DFT results

At the diffusion Monte Carlo on cohesion (with LDA's fixed nodes) level, tetragonal gamma-lithium aluminum oxide shows a cohesive energy by diffusion Monte Carlo of 5.68 eV per atom. At the r2SCAN level, Fe₅Ni₂ [C2/m] shows a shear modulus of 80 GPa and a Young's modulus of 210 GPa. At the r2SCAN level, the (01-11) surface of Sc3CuGa2 [P-3m1] shows a work function of 3.43 eV. At the r²SCAN+D4 level, P₂Br₄ (diphosphorus tetrabromide) [P1̄] shows a bulk modulus of 8 GPa. At the r2SCAN level, NiCoS₄ [P2₁/c] shows a mean voltage with Li down to 0.05 V of 1.94 V, a capacity for Li down to 0.05 V of 872 mAh/g and a change of volume with Li down to 0.05 V of 132 %. At the r2SCAN level, the Mn₇Fe(111) surface [Fm3̄m] shows a surface energy of 1.80 J/m². According to r²SCAN+rVV10, Rb₂PbSe₂ [P2₁/c] has a volume of 38.0 Å³ per atom. According to r2SCAN, BaSrNBr [R3m] has a formation energy of -1.48 eV per atom. According to r2SCAN, CoNiPt2 [P4/mmm] has a magnetic moment of 0.93 μB per atom. At the r2SCAN level, CaBeO₂ [I4̄2d] shows a magnetic moment of 0.00 μB per atom. At the r2SCAN level, the (111) surface of W2Al [P42/mnm] shows a surface energy of 2.94 J/m². According to diffusion Monte Carlo on cohesion (with LDA's fixed nodes), Ba₃(BO₃)As [P6₃/mmc] has a cohesive energy by diffusion Monte Carlo of 5.48 eV per atom. At the HSE06 level, La₃BiO₆ [P2₁/m] shows a calculated least direct gap of 4.21 eV. According to HSE06, with r²SCAN's spin-orbit correction, ZnSiAsP [Cc] (light: 520, lifetime: 1, gap: HSE06, bands: semilocal) has a calculated band gap in the cell of 1.76 eV. At the r2SCAN level, Pt₂ThO₆ [P3̄1m] (spin-paired calculation) shows a shear modulus of 56.8 GPa and a Young's modulus of 155 GPa. At the r2SCAN level, GaAl₂P₃ [Cc] shows a bulk modulus of 89 GPa. At the the RPA on the bulk modulus (on r²SCAN's orbitals) level, Hf₂Ni₃Si [P6₃/mmc] shows a bulk modulus by the RPA of 186.7 GPa. At the r²SCAN+rVV10 level, InO(OH) [Pmn21] shows a density of 6.18 g/cm³, an energy above competing phases of -10 meV/atom and a cohesive energy of 4.30 eV/atom. Experiment gives InO(OH) (Pmn21) a density of 6.25 g/cm³ (X-ray density). According to rev-vdW-DF2, AlGeSe₃ [R3̄] has a volume of 23.4 Å³ per atom. According to r2SCAN, γ′-Fe4N [Pm-3m] has a shear modulus of 20 GPa and a Young's modulus of 58 GPa. When Fe4N (Pm-3m) is measured, the Young's modulus is 159 GPa (powder, nanoindentation). At the r2SCAN level, CoTi₅Se₁₀ [P1̄] shows a magnetic moment of 0.00 μB per atom. At the HSE06 level, Pd₁₅Cu₄Cd [P4/mmm] shows a calculated band gap of 0.00 eV. According to r2SCAN, Cr₂TiSe₄ [Cm] has a density of 5.46 g/cm³, an energy above competing phases of 17 meV/atom, a cohesive energy of 4.10 eV/atom and a states at Fermi level of 0.25 per eV per atom. According to HSE06, Cs₂S₃ (dicesium trisulfide) [Cmc2₁] has a calculated least direct gap of 2.48 eV.